Computed values

| compound | symmetry | system | theory | remark | volume [Å³ per atom] | experiment |
|---|---|---|---|---|---|---|
| PdNiGeSi | P4mm, tetragonal | (100) in-plane biaxial strain of -0.8% | PET-OMat-S (machine-learned potential) | - | 13.9 | - |
| Sr2TiMnO6 | P4/mmm | - | LDA | not the ground state | 11.0 | - |
| indium monosulfide | I4/mcm, tetragonal | +0.75% strain applied along the [110] axis | PET-OMat-S (machine-learned potential) | - | 26.4 | unstrained InS (Pnnm): volume 23.29 Å³/atom (diffraction) |
| TaVSe5 | I4mm, tetragonal | under 4 GPa | PET-MAD-S 1.6 (machine-learned potential) | - | 33.4 | - |